DFT results

Calculations on corundum-type Rh2O3 with PET-OMat-S+D3(BJ) (machine-learned potential) yield an atomic volume of 10.6 Å^3/atom.
Calculations on the Al-Cu compound Al2Cu [P2/m] with PET-OMat-S (machine-learned potential) yield an atomic volume of 14.5 Å^3/atom. When Al2Cu (I4/mcm) is measured, the volume is 14.96 Å³/atom (diffraction).
Calculations on the molybdenum chromium silicide MoCrSi2 [P2_1] with r2SCAN yield an atomic volume of 13.2 Å^3/atom.
Calculations on the titanium tantalum palladium germanide Ti2TaPd3Ge3 [Amm2] with PBEsol yield an atomic volume of 15.3 Å^3/atom.